Benchmark for TaTe2Br6 (P-1)

Volume: lab: 32.77 Å³/atom (diffraction) | calculated: r²SCAN+D4 33.73 Å³/atom; r²SCAN+rVV10 32.56 Å³/atom